Computed values

Compound & Symmetry & System & expt. & Functional & Remark & Result \\
\hline
tetragonal Hf₃SnO₈ & I-42m, No. 121 & - & - & PET-OMat-S (machine-learned potential) & - & volume 11 Å³/atom \\
trigonal ordered MgSe₀.₅S₀.₅ & P3m1, No. 156 & 2 + 2 superlattice & - & r²SCAN & - & calculated band gap 3.5 eV \\
monoclinic InAl₃AsSb₃ & Cm, No. 8 & at 3 GPa & - & GW (G₀W₀@HSE06) & - & calculated band gap 1.3 eV \\
orthorhombic MoCu & Amm2, No. 38 & on the lattice of MoAg & - & r²SCAN & - & mean distance to the nearest neighbour 2.694 Å; mean distance from the Cu site to its 12 nearest neighbours 2.889 Å \\
V4I3Br5 & Cm & - & - & LDA+U & not the ground state & net moment 1.0 μB/atom \\
monoclinic Mg₂V₂I₃Br₅ & Cm, No. 8 & - & - & HSE06+D3(BJ) & not the ground state & Poisson's ratio (Hill average) 0.267 \\
hexagonal CaPt₃B₂ & P6/mmm, No. 191 & - & - & PBEsol & - & resistivity times mean free path, ρλ (in the basal plane) 21.41 10⁻¹⁶ Ω m²; resistivity times mean free path, ρλ (along c) 7.647 10⁻¹⁶ Ω m²; Poisson's ratio (Hill average) 0.289; longitudinal speed of sound in a polycrystal 5.154 km/s; transverse speed of sound in a polycrystal 2.805 km/s; elastic Debye temperature 388.8 K \\
orthorhombic K₂PdF₃Br & Amm2, No. 38 & - & - & DD-RSH-CAM & - & calculated band gap 5.2 eV \\
wurtzite AlN & P6₃mc, No. 186 & - & volume 10.43 Å³/atom (diffraction) & SCAN+rVV10 & - & volume 10 Å³/atom \\
cubic Sc₂RuNi & Fm-3m, No. 225 & - & - & PBEsol & doubtful: two programs disagree under PBEsol & phonon-limited resistivity at 300 K 5 μΩ cm \\
tetragonal SrMg₂Bi₂ & I4/mmm, No. 139 & +1% biaxial strain in the (001) plane & - & MN12-SX & - & calculated band gap 0.7 eV \\
gamma-TeO₂ & - & +3% shear strain between [010] and [001] & unstrained TeO2 (α, P41212): optical gap 3.75 eV & HSE06 & - & calculated band gap 4.2 eV \\
tetragonal Sr₃Sc₂O₆ & I4/mmm, No. 139 & - & - & SevenNet-l3i5 (machine-learned potential) & - & lowest optical phonon at the zone centre (negative if imaginary) 57.83 cm⁻¹ \\
tetragonal Nb₄TaMo₃ & P4/mmm, No. 123 & - & - & r2SCAN+SOC & - & density of states within about 0.2 eV of the Fermi level 0.832 states/eV per atom \\
rhombohedral ordered In₀.₈Al₀.₂N & R3m, No. 160 & -1.5% uniaxial strain along [1-100] & - & PBEsol & - & volume 14 Å³/atom \\
Fe3Ni2 & I4/mmm & - & - & HSE06 & - & volume 12 Å³/atom \\